MACE-MPA-0 (machine-learned potential) gives La2Ru3Pd4 in Fmmm a V/N of 18.8 Å³ per atom.

LDA predicts that Ba6Ni5O15 in #155 has a net spin moment of 0.08 μ_B/atom.

HSE06 predicts that Ni7Cu2 in #162 (external pressure of 12 GPa) (remark: doubtful: the cell isn't fully relaxed) has a theoretical energy gap of 0.00 eV.

SevenNet-0 (machine-learned potential) gives KNaBi2Ti4O12 in #38 an enthalpy of formation of -2.48 eV per atom.

SOGGA11 predicts that BaLaNiSbO6 in #8 has a largest single-site spin moment (m_max) of 1.595 μ_B.

r²SCAN predicts that FeRhPd2 in #123 has a mass per unit volume of 10.91 g cm⁻³, a mean distance to the closest neighbouring atom of 2.685 Å, a unit-cell edge length a of 3.798 Å, a c lattice constant of 3.923 Å and a mean distance d_avg of the 12 nearest atoms from the Pd site of 2.715 Å.

HSE06 gives mercury chromite (HgCr2O4) in #141 (-3% (100) biaxial strain) a theoretical minimum direct band gap of 3.106 eV, a largest single-site spin moment (m_max) of 2.455 μ_B, a strain energy Es of 17.85 meV/atom and a half-trace of the in-plane stress tensor (compression negative) of -8.226 GPa. In experiments on HgCr2O4 (Fd-3m), the ordered moment is 1.74 μB (for Cr, assuming a single magnetic phase, at a low temperature, by neutron diffraction, on a polycrystal).

r²SCAN gives CsPo in #194 (remark: doubtful) a ΔE relative to Pbam of 34.31 meV/atom.